Simulation summary

compound  space group  case  functional  remark  atomic volume [Å3/atom]  expt.
HgZnSeTe  P3m1  -  PBEsol  -  28  -
ordered W0.5Mo0.5O3  #74  -  PBEsol  -  14  -
PbHfO2S  #123  under 10 GPa pressure  PBE  -  16  -
α-Zr  P63/mmc  +1.5% biaxial strain in the (10-10) plane  r2SCAN  -  24  unstrained Zr (P63/mmc): volume = 23.28 Å³/atom (diffraction)
In2VPO8  #38  -  r2SCAN  -  13  -
PbSnO3  #87  -  PBE  -  18  PbSnO3 (Fd-3m): volume = 15.39 Å³/atom (diffraction)
rutile SnO2  -  (001) biaxial strain, ε = +3%  PET-MAD-S 1.6 (machine-learned potential)  -  13  unstrained SnO2 (P42/mnm): volume = 11.97 Å³/atom (diffraction)
C15 CaAl2  #227  -  PBE  -  21  volume = 21.49 Å³/atom (diffraction)
ordered Ge2.5Si0.5N4  #82  (001) biaxial strain, ε = -3%  PBE  -  11  -
FeCo3Pd2  #156  -  PET-OMat-S (machine-learned potential)  -  13  -
KLaZr2Se6  #123  -  PBEsol  -  28  -
PbSrSn2O6  P-6m2  at 3 GPa  PET-OMat-S (machine-learned potential)  -  15  -
WMo3Se3Te5  #6  (001) biaxial strain, ε = -1.5%  PBE+D3(BJ)  -  22  -
Cs2PbO3  #36  under 2 GPa pressure  TPSS  -  22  -
VO2  #227  -  PBEsol  doubtful  11  VO2 (P21/c): volume = 9.79 Å³/atom (diffraction)
Zn2HgS2Se  #8  -  PBEsol+D3(BJ)  -  21  -
GeSi4C4Sn  #160  -  revPBE+D3(BJ)  -  13  -
ordered Zr0.5Ti0.5O2  #166  -  PET-MAD-S 1.6 (machine-learned potential)  -  10  -
B2 NiGa  -  -  MACE-MPA-0 (machine-learned potential)  -  12  volume = 12.02 Å³/atom (diffraction)
TaSiC2  #156  P3m1-ordered, unlike-pair fraction 12%  PBEsol  -  12  -
Mo2Ru3  #164  under 5 GPa pressure  PBEsol  -  14  -
Nb3AsP2  #5  (100) biaxial strain, ε = +1.6%  PET-OMAD-S (machine-learned potential)  -  16  -
SrTaNb2O6  #38  -  PBEsol  -  13  -
CdF2  #136  -  PET-MAD-S 1.6 (machine-learned potential)  -  15  CdF2 (Fm-3m): volume = 13.03 Å³/atom (diffraction)